compound; symmetry; system; measured; method; remark; result
Hf2TiVO8; Cm; +1.2% biaxial strain in the (001) plane; -; PBEsol; -; "maximum spin magnetic moment on a single atom 0.960 μB; avg. in-plane stress (+ = tension) 3.165 GPa"
FeLaSi; No. 129; uniaxial [110] strain of +0.5%; -; PBEsol; -; strain averaged over the two transverse directions -0.142 %
TaZrGaO₆; No. 102; at 7.5 GPa; -; PBE; -; CBM effective mass 0.88 mₑ
HfOS; No. 198; under biaxial strain of +0.75% in the (001) plane; -; PBEsol; -; CBM effective mass 0.88 mₑ
HfTi5N6; P-6m2; -; -; PBE; -; formation energy from the elements -1.83 eV atom⁻¹
SnSi₄C₃Ge₂; No. 156; at 2.5 GPa; -; PBEsol; -; volume strain ε_V -2.054 %
WV₇CN₅; No. 38; shear strain of +1.8% between the [100] and [010] directions; -; r2SCAN; -; "electronic DOS in a window of about ±0.4 eV centered on the Fermi energy 0.470 states/eV per atom; strain energy per atom 2.142 meV atom⁻¹; τ 3.833 GPa"
Sn₈AuSb; No. 21; under biaxial strain of +1.5% in the (001) plane; -; PBE; -; "d_max from Au to its first coordination shell 2.943 Å; out-of-plane strain ε_⊥ for the (001) orientation -1.591 %"
Li2AgCl3; Immm; +2.4% biaxial strain in the (100) plane, other dimensions held; -; PBEsol; -; CBM effective mass 0.42 mₑ
ordered Cd₀.₅Zn₀.₅Te; No. 156; -; -; PBEsol; -; lowest optical phonon frequency at Γ (imaginary shown as negative) 30.87 cm⁻¹
GeSnCSe; R3m; at 2 GPa; -; PBE; -; average volume per atom 19.1 Å^3/atom
ordered Ga₀.₂Al₀.₈As; No. 160; -; -; GFN1-xTB (tight binding); -; average volume per atom 22.1 Å^3/atom
GaInBP₃; No. 156; -; -; PET-OMAD-S (machine-learned potential); -; average volume per atom 18.7 Å^3/atom
willemite-II Si₃N₄; -; uniaxial [111] strain of +1%; -; GFN1-xTB (tight binding); -; "strain energy per atom 1.053 meV atom⁻¹; stress along the uniaxial loading direction (positive for tension) 3.235 GPa"
rock-salt LiCl; No. 225; -; formation enthalpy -408.8 kJ/mol (cubic, 298 K); SCAN; -; formation energy from the elements -2.10 eV atom⁻¹
Ag₆SiWO₈; No. 146; -; -; PET-OMat-S (machine-learned potential); -; incompressibility 48 GPa
ordered SnS₁.₂₅Te₀.₂₅Se₀.₅; No. 8; -; -; optB88-vdW; -; average volume per atom 26.8 Å^3/atom
AsTaO4; Pmn21; -; -; PBEsol; -; formation energy from the elements -2.06 eV atom⁻¹
WN; No. 186; -; WN (P-6m2): volume 10.23 Å³/atom (diffraction); PET-MAD-S 1.6 (machine-learned potential); -; average volume per atom 11.8 Å^3/atom
Mo₂WN₃; No. 36; under biaxial strain of -0.75% in the (001) plane; -; r2SCAN; -; average volume per atom 9.9 Å^3/atom
Ni₂Co₃Si₁₀; No. 12; -; -; PET-OMat-S (machine-learned potential); without LO-TO splitting; maximum zone-center phonon frequency (no LO-TO splitting) 381 cm⁻¹
SnSb; No. 123; -; -; PET-OMAD-S (machine-learned potential); -; energy relative to the P6̄m2 phase -130.4 meV atom⁻¹
ordered CdS₀.₇₅Te₀.₂₅; No. 8; -; -; LDA; -; CBM effective mass 0.09 mₑ
LaScAl2O6; R32; -; -; PBE; -; CBM effective mass 2.13 mₑ
ordered Hf₀.₂₅Zr₀.₂₅Ti₀.₅O₂; No. 8; uniaxial [010] strain of -3%; -; PET-OMAD-S (machine-learned potential); -; average volume per atom 12.9 Å^3/atom
Sn₄Mn₆YGe₂; No. 191; -; ordered moment 2.19 μB (hexagonal, Ge on 2c, single crystal, for Mn, 1.5 K, single-crystal neutron diffraction); PBEsol; -; "electronic DOS in a window of about ±0.4 eV centered on the Fermi energy 0.584 states/eV per atom; spin polarisation in the vicinity of the Fermi level -10.77 %; maximum spin magnetic moment on a single atom 2.188 μB"
ordered PbS₀.₇₅Se₀.₂₅; No. 65; under biaxial strain of -1.5% in the (001) plane; -; TASK; -; calculated band gap 1.22 eV
YSe; No. 225; keeping the YS lattice; unstrained YSe (Fm-3m): band gap 0 eV (a metal, no gap); TPSS; -; calculated band gap 0.00 eV
cubic perovskite NbAgO₃; -; -; NbAgO3 (phase not stated): band gap 2.86 eV; GW (G0W0@PBE); -; calculated band gap 2.39 eV
YTlS₂; No. 166; -; -; PBE; -; hole conductivity effective mass (directional harmonic mean) 0.343 mₑ
FeMg₃Si₂O₈; No. 26; uniaxial [010] strain of +0.75%; -; PBEsol; -; net magnetic moment μ 0.29 μ_B/atom
Al₂ScYO₆; No. 164; under biaxial strain of +1.2% in the (101̄0) plane; -; PBEsol; -; average volume per atom 11.1 Å^3/atom